Simulation summary

When NiAs-type NiBi (uniaxial [0001] strain of -2%) is calculated with r²SCAN, the volume is 19.1 Å³/atom.
When Ga4Cl7 (space group R-3m) is calculated with r²SCAN, the volume is 27.1 Å³/atom.
We ran PET-OMAD-S (machine-learned potential) on rhombohedral ZnGeN₂ (space group R-3m, no. 166) and found that its volume is 9.5 Å³/atom. Experimentally, ZnGeN2 (Pna21) has a volume of 11.40 Å³/atom (diffraction).
When NbTiSi2 (space group Cmmm) is calculated with WC, the volume is 15.0 Å³/atom.